r2SCAN gives Na2Si2O5 [I4cm] a cell volume per atom of 15.6 A^3/atom. Measurements on Na2Si2O5 (P21/c) find a volume of 12.80 Å³/atom (diffraction). r2SCAN predicts that Nb₈SnSr₃O₂₄ [C2] has a density of 5.38 g/cc, an energy relative to the most stable decomposition products of 47 meV per atom and a cohesive energy of 6.51 eV/atom. r2SCAN predicts that InScS₂ [R3̄m] has a cell volume per atom of 22.7 A^3/atom. r²SCAN+rVV10 predicts that AlIr₂Ni₂NaRbSi₃ [P4mm] has a compression modulus of 44 GPa. HSE06 gives CsZnP [P63/mmc] a calculated minimum vertical gap between the valence and conduction bands of 1.43 eV and a calculated E_gap with SO coupling of 1.09 eV. r²SCAN+rVV10 gives Ga₅CuSe₄ [I4̄] a compression modulus of 47 GPa. r2SCAN predicts that Nb₂Hf₄KN₉ [P2/m] has an enthalpy of formation of -1.45 eV/atom. r2SCAN predicts that Zr4O4Se3S [R3] has a density of 5.89 g/cc, an energy relative to the most stable decomposition products of 28 meV per atom and a cohesive energy of 6.39 eV/atom.